{"compound": "Ba2Mg3Si4", "space_group": "Cmcm", "method": "DFT (r2SCAN)", "formation energy per atom [eV per atom]": -0.30}
{"compound": "orthorhombic V₂SrO₅", "space_group": "Pmmn", "method": "DFT (r2SCAN)", "formation energy per atom [eV per atom]": -2.91}
{"compound": "ScTi2VC4", "space_group": "Cmmm", "method": "DFT (r2SCAN)", "formation energy per atom [eV per atom]": -0.77}
{"compound": "Ga2AlN3", "space_group": "Imm2", "system": "(010) surface", "method": "HSE06, as a correction to r2SCAN+rVV10", "ionization potential from the HSE06 hybrid functional [eV]": 6.67, "EA (HSE06, most stable surface) [eV]": 2.88}
{"compound": "tetragonal TiMg", "space_group": "P4/nmm", "method": "DFT (r2SCAN)", "volumetric mass density [g cm⁻³]": 3.06, "energy above the convex hull of competing phases [meV per atom]": 57, "cohesive energy (E_coh) [eV per atom]": 3.14, "DOS at E_F [per eV per atom]": 0.50}
{"compound": "orthorhombic PbTeSe₃", "space_group": "Pnma", "method": "hybrid DFT (HSE06)", "calculated energy band gap [eV]": 1.26}
{"compound": "rhombohedral Mg₂P₂Se₆", "space_group": "R3̄", "method": "r2SCAN+rVV10", "volumetric mass density [g cm⁻³]": 4.07, "energy above the convex hull of competing phases [meV per atom]": -92, "cohesive energy (E_coh) [eV per atom]": 3.42}
{"compound": "Ti27BC27", "space_group": "P3m1", "system": "no spin", "method": "DFT (r2SCAN)", "formation energy per atom [eV per atom]": -0.93}
{"compound": "triclinic Fe₇InP₈O₃₂", "space_group": "P1", "method": "r2SCAN+U", "calculated energy band gap [eV]": 3.05}
{"compound": "Al7RhW12O48", "space_group": "P1", "method": "DFT (r2SCAN)", "formation energy per atom [eV per atom]": -2.50}
{"compound": "tetragonal Th₅PSe₄", "space_group": "I4/mmm", "method": "DFT (r2SCAN)", "volumetric mass density [g cm⁻³]": 9.61, "energy above the convex hull of competing phases [meV per atom]": 19, "cohesive energy (E_coh) [eV per atom]": 6.06, "DOS at E_F [per eV per atom]": 0.65}
{"compound": "triclinic Cu₈Li₃", "space_group": "P1̄", "system": "(121̄) surface", "method": "DFT (r2SCAN)", "work function [eV]": 3.89}
{"compound": "tetragonal Al₂InNi₅", "space_group": "I4/mmm", "system": "(114) surface, no spin", "method": "DFT (r2SCAN)", "surface energy σ [J m-2]": 1.65}
{"compound": "monoclinic MoRb₂O₄", "method": "DFT (r2SCAN)", "Wulff shape elongation": 1.23, "flatness of the minimum-surface-energy crystal shape": 1.126, "area fraction of the dominant facet family in the Wulff shape [%]": 27, "average surface energy γ_avg of the Wulff particle [J m-2]": 0.24, "5 nm particle formation energy [eV per atom]": -2.235, "sphericity of the equilibrium crystal shape": 0.91}
{"compound": "LaMgHg", "space_group": "P-62m", "method": "r2SCAN+rVV10", "total magnetic moment per atom [μB/atom]": 0.00}
{"compound": "cubic PbSr₄As₄", "space_group": "P4̄3n", "method": "r2SCAN+rVV10", "volume [Å³ per atom]": 31.2}
{"compound": "cubic Au₃Sr₂Ba₂", "space_group": "I2₁3", "method": "r2SCAN+rVV10", "total magnetic moment per atom [μB/atom]": 0.00}
{"compound": "cubic Cu₄PdGd", "space_group": "F4̄3m", "method": "DFT (r2SCAN)", "formation energy per atom [eV per atom]": -0.32}
{"compound": "SnB4O7", "space_group": "Pmn21", "method": "DFT (PBEsol)", "average surface energy γ_avg of the Wulff particle [J m-2]": 0.73, "flatness of the minimum-surface-energy crystal shape": 1.077, "5 nm particle formation energy [eV per atom]": -2.253}
{"compound": "AlZr₂C MAX phase", "method": "DFT (PBEsol)", "total magnetic moment per atom [μB/atom]": 0.00}
{"compound": "orthorhombic GaOF", "space_group": "Pnma", "method": "DFT (r2SCAN)", "shear modulus G [GPa]": 39, "Young's modulus [GPa]": 106}
{"compound": "FeAu3In20Se32", "space_group": "C2", "method": "r2SCAN+rVV10", "volumetric mass density [g cm⁻³]": 5.78, "energy above the convex hull of competing phases [meV per atom]": 27, "cohesive energy (E_coh) [eV per atom]": 3.37, "DOS at E_F [per eV per atom]": 0.08}
{"compound": "cubic ReO₃", "system": "no spin", "method": "DFT (r2SCAN)", "volume [Å³ per atom]": 13.1, "experiment": "ReO3 (Pm-3m): volume = 13.02 Å³/atom (diffraction)"}
{"compound": "monoclinic Al₁₆Ag₁₆Te₇Se₂₄S", "space_group": "C2", "system": "(100) surface", "method": "DFT (r2SCAN)", "remark": "perhaps lowered by a distortion", "surface energy σ [J m-2]": 0.55}